Simulation summary

Q: What does DFT (PBE) give for zincblende gallium(III) nitride [No. 216]?
A: The volume is 11.8 Å3/atom.
As measured, GaN (P63mc) has a volume of 11.52 Å³/atom (diffraction).

Task: estimate the r²SCAN+U result for Ba2CrPuO6 [No. 225].
Answer: net magnetization 0.00 Bohr magnetons per atom

Task: estimate the DFT (PBE) result for Ni2Mn5O12 [No. 2].
Answer: density 4.92 g/cm³, ΔE vs. competing phases 32 meV/atom and cohesive energy per atom 4.97 eV per atom

Q: What does DFT (PBE) give for ScSnS2Cl [No. 62]?
A: The net magnetization is 0.00 Bohr magnetons per atom.